Simulation summary

LiSnP (space group R3m) by DFT-HSE06 -> calculated smallest direct gap 1.98 eV
K₂Na₂BeP₂ (space group R-3m), gap: HSE06, wavelength: 589, thickness: 500 by r2SCAN with independent particles and HSE06's gap -> independent-particle electronic dielectric constant 4.80
Y3Cl7 (space group P3m1) by r2SCAN+D4 -> V/N 30.6 Å3/atom
Y₂Cu₂In (space group P4/mbm) by DFT-PBE -> calculated density 6.51 g/cm3, energy relative to the most stable decomposition products -35 meV/atom, crystal binding energy relative to isolated atoms 3.96 eV per atom, DOS at the Fermi level 0.85 per eV per atom
fluorite-type yttrium(II) hydride by DFT-PBEsol -> phonon-limited resistivity along the most conductive direction at 300 K 12.83 μΩ cm, ratio of the largest to the smallest principal resistivity 1.00, resistivity due to phonon scattering at 77 K, calculated with Ziman's formula 1.65 μΩ cm, relative temperature coefficient of the electron-phonon resistivity, d(ln ρ)/dT, at 300 K 0.42 % per K, electron momentum relaxation time at 300 K (Drude model) 17.7 fs, plasma frequency (PBEsol) 4.64 eV; vs experiment: YH2 (Fm-3m): plasma energy 4.45 eV (film, ellipsometry)
Sc2Cr3O12 (space group Pbcn) by DFT-r2SCAN -> V/N 16.2 Å3/atom
CaMgTi2O6 (space group R3) by DFT-r2SCAN -> ion-clamped dielectric constant (r²SCAN) 4.87
zirconium diantimonide (space group P4/nmm), NSP calculation by DFT-r2SCAN -> V/N 24.6 Å3/atom; vs experiment: ZrSb2 (Pnnm): volume 24.13 Å³/atom (diffraction)